Computed values

Task: estimate the DFT (r2SCAN) result for Ag2SiP2 (I-42d).
Answer: shear modulus G 41.0 GPa, elastic modulus 108 GPa, Poisson's ratio ν 0.31, ρ_calc 5.53 g/cm^3, bulk modulus (K) 94.3 GPa and universal elastic anisotropy (AU) 0.41

Q: What does hybrid DFT (HSE06) give for Lu₂Te₅O₁₃ (P1̄, No. 2)?
A: The calculated energy band gap is 4.16 eV.

Task: estimate the hybrid DFT (HSE06) result for europium iridium indium germanide (EuIr₄In₂Ge₄) (I4̄2m, No. 121).
Answer: calculated energy band gap 0.34 eV
When it is measured, the band gap is 0.26 eV (optical).

Task: estimate the DFT (r2SCAN) result for the Mössbauer signal from 99Ru nuclei in YSc₂Ru₂ intermetallic (P4/mbm, No. 127).
Answer: Ru Mössbauer shift δ (w.r.t. Ru metal) -0.02 mm/s, nuclear quadrupole coupling constant of ruthenium -0.62 mm/s, Ru-site Vzz -8.00 ×10²¹ V/m² and Ru-site field-gradient asymmetry parameter 0.26